Simulation summary

Within HSEsol, O6SnSr2Ti(100) (space group I4/m) (8.4 Å thick layer) is found to have an E_vac − E_VBM of 7.34 eV.

PbFCl-type lanthanum oxide chloride was studied in DFT (PBEsol), where its volume per atom equals 19.0 Å³/atom. In the lab, it shows a volume of 19.46 Å³/atom (diffraction).

Within r²SCAN+D3(BJ)-ATM, C3Ta2Zr (space group P2_1/m) (remark: doubtful: it includes the strain energy of another functional's geometry) is found to have an enthalpy of formation of -0.90 eV/atom.

Al(Si) (site 6 of 8) in Si2Sn (space group P3m1) (1 out of 32) was studied in DFT (PBEsol) (remark: doubtful), where its energy of substitution equals 0.15 eV.

Within revPBE+D3(BJ), theta-aluminium oxide(100) (11.5 Å thick layer) (remark: doubtful: it includes the strain energy of another functional's geometry) is found to have a surface energy σ of 1.19 J/m2. Experiment gives Al2O3 (phase not stated) a mean surface energy of 0.905 J/m² (face).

The (0001) surface of InCu3O2 (space group R-3m) (6.5 Å film) was studied in DFT (LDA) (remark: doubtful: it includes the strain energy of another functional's geometry), where its surface energy σ equals 0.19 J/m2.

Within DFT (PBEsol), the (100) surface of Pb5Se3Te2 (space group C2/m) (6.4 Å film) is found to have a mean NN distance of 2.836 Å, a film thickness measured between the outermost atomic centers of 4.684 Å and a shortest interatomic distance of 2.695 Å.

A neutral Ge vacancy (next to 4 Hf, 2 Si and 2 Ti) in HfTiSi3Ge (space group Cm) (24-atom cell) was studied in DFT (r2SCAN), where its electronic density of states near the Fermi level (within about 0.4 eV) equals 0.284 states/eV per atom.

ZrSnSe4 (space group P2/m) was studied in SevenNet-0 (machine-learned potential) (remark: doubtful: it includes the strain energy of another functional's geometry), where its enthalpy of formation equals -0.83 eV/atom.

A (10-10) surface slab of potassium hexafluororhodate(IV) (~10 Å thick, outermost K replaced by Cs) was studied in AM05, where its work function Φ equals 4.16 eV.

As2Fe2LiZn(110) (space group Pmma) (5.8 Å thick layer) was studied in MACE-MPA-0 (machine-learned potential), where its surface energy σ equals 0.98 J/m2.

Within DFT (LDA), P(Sn) (next to 1 Ge and 3 Sn) in Ge3Sn (space group P3m1) (x_P = 11.1%) is found to have an electronic density of states near the Fermi level (within about 0.4 eV) of 0.163 states/eV per atom.

N(O) in rock salt magnesia (1 out of 16) was studied in DFT (PBEsol), where its M_tot per cell equals 0.999 μB and its highest spin magnetic moment among all atomic sites equals 0.436 μB.

Within DFT (PBE), V(N)^0 (site 6 of 6) in Al6N8SiZn (space group Pm) (32-atom host supercell) is found to have a M_tot per cell of 1 μB and a highest spin magnetic moment among all atomic sites of 0.074 μB.

V(Se)^0 (site 2 of 2) in CdSe2Zn (space group Pmc2_1) (32-atom host supercell) was studied in HSE03, where its computed largest energy gap near the Fermi level equals 1.839 eV and its computed electronic gap between occupied and empty levels equals 1.839 eV. Experimentally, undoped CdSe2Zn (alloy, F-43m) has a band gap of 2.1 eV (experimental value quoted from Adachi's 2009 compilation).

Within DFT (PBEsol), AlAsInP (space group P3m1) is found to have an incompressibility of 69 GPa.